compound	space group	system	functional	remark	result	expt.
AlGa₆P₃As₄	R3m, no. 160	[112̄0] axis strained uniaxially by -3%	PET-OMat-S (machine-learned potential)	-	energy relative to the unstrained structure 7.253 meV atom⁻¹; uniaxial stress (tension positive) -3.540 GPa	-
Ti3P2S3	P-62m	-0.5% biaxial strain in the (0001) plane	DFT (PBE)	-	εzz (z normal to the (0001) plane) 0.284 %	-
marcasite-type FeSe₂	Pnnm, no. 58	-1% biaxial strain parallel to (010)	B3LYP	-	theoretical electronic band gap 1.94 eV	unstrained FeSe2 (Pnnm): band gap 0.9 eV
GaScMgO₄	R3m, no. 160	-	MACE-MPA-0+D3(BJ) (machine-learned potential)	-	incompressibility 161 GPa	-
CuInSn2P4	I-4	-	PBE+rVV10L	doubtful: it includes the strain energy of another functional's geometry	formation energy from the elements -0.11 eV per atom	-
rutile TiO₂	-	+3% biaxial strain parallel to (100)	DFT-LDA	without LO-TO splitting	maximum zone-center phonon frequency (no LO-TO splitting) 797 1/cm	unstrained TiO2 (rutile, P42/mnm): highest zone-centre phonon 826 cm⁻¹ (B2g, highest Raman-active mode)
GeHf₂O₆	C222, no. 21	-	DFT (PBE)	-	lattice parameter a 6.074 angstrom; unit-cell edge length b 10.19 angstrom; length of lattice vector c 6.570 angstrom; crystallographic density Dx 4.292 g/cm³; average nearest-neighbour interatomic distance 1.852 angstrom	-
Sn₃Ag₅Ni₄	P3m1, no. 156	-	DFT (PBEsol)	-	crystallographic density Dx 10.03 g/cm³; average nearest-neighbour interatomic distance 2.621 angstrom; lattice parameter a 4.418 angstrom; length of lattice vector c 11.07 angstrom; mean distance between the Ag site and its first-shell neighbors 2.887 angstrom	-
Nb2Mo2S5Se3	P3m1	-	PBE+D3(BJ)	-	formation energy from the elements -0.94 eV per atom	-
FePtNi2	P3m1	-	DFT (PBEsol)	-	net spin moment 1.11 μB/atom	-
ordered In₀.₄Ga₀.₆As	I4̄m2, no. 119	-	DFT (PBEsol)	without LO-TO splitting	maximum zone-center phonon frequency (no LO-TO splitting) 260 1/cm	In0.4Ga0.6As (alloy, F-43m): highest zone-centre phonon 260 cm⁻¹ (far-infrared reflectivity)
Sr2CdCr2O7	C2/c	-	DFT (r2SCAN)	-	net spin moment 0.33 μB/atom	-
WS₂	Fd3̄m, no. 227	at the lattice parameters of SnS₂	DFT (r2SCAN)	-	vL (polycrystal) 1.958 km s⁻¹; polycrystalline shear wave velocity 1.477 km s⁻¹; ΘD (elastic) 164.6 K	unstrained WS2 (2M (monoclinic, 1T' layers), C2/m): Debye temperature 206.7 K (powder, calorimetric, heat capacity)
BiTl₂SbTe₄	C2/m, no. 12	-	DFT (PBEsol)	-	lattice parameter a 15.57 angstrom; unit-cell edge length b 4.459 angstrom; length of lattice vector c 7.725 angstrom; crystallographic density Dx 7.850 g/cm³; average nearest-neighbour interatomic distance 3.142 angstrom; interaxial angle β in the conventional cell 99.52 deg	-
CaMg4Sc	F-43m	-	MACE-MPA-0 (machine-learned potential)	-	mean atomic volume 26.0 Å³ per atom	-
hexagonal ZnS	-	-	DFT (PBEsol)	-	static k value 8.9	ZnS (zincblende, F-43m): static permittivity 8.1
CuZrHf	I4mm, no. 107	-	DFT (PBEsol)	-	lattice parameter a 3.159 angstrom; length of lattice vector c 11.06 angstrom; crystallographic density Dx 10.03 g/cm³; average nearest-neighbour interatomic distance 2.799 angstrom	-
VHfGe₂	R3̄m, no. 166	at the lattice parameters of HfTiGe₂	LDA (VWN)	-	net spin moment 0.15 μB/atom	-
HfSiO4	Cmmm	-	DFT-LDA	-	static k value 20.7	HfSiO4 (amorphous): static permittivity 11
SnBe₂SiN₄	I4̄2m, no. 121	-	HSE06@PBE	-	theoretical electronic band gap 4.20 eV	-
Al₃NiPt	P3m1, no. 156	-	TPSS	-	D(E) averaged from about 0.2 eV below to about 0.2 eV above EF 0.216 states/eV per atom	-
ScYCaO₄	I4mm, no. 107	-	DFT (PBE)	-	theoretical Eg^dir 3.585 eV	-
InPd₂Ni₂Au₂Ge	P3m1, no. 156	pressure: 6 GPa	LAK	doubtful	D(E) averaged from about 0.4 eV below to about 0.4 eV above EF 0.665 states/eV per atom	-
Mo₂W	P3̄m1, no. 164	-	DFT (r2SCAN)	-	mean atomic volume 15.8 Å³ per atom	-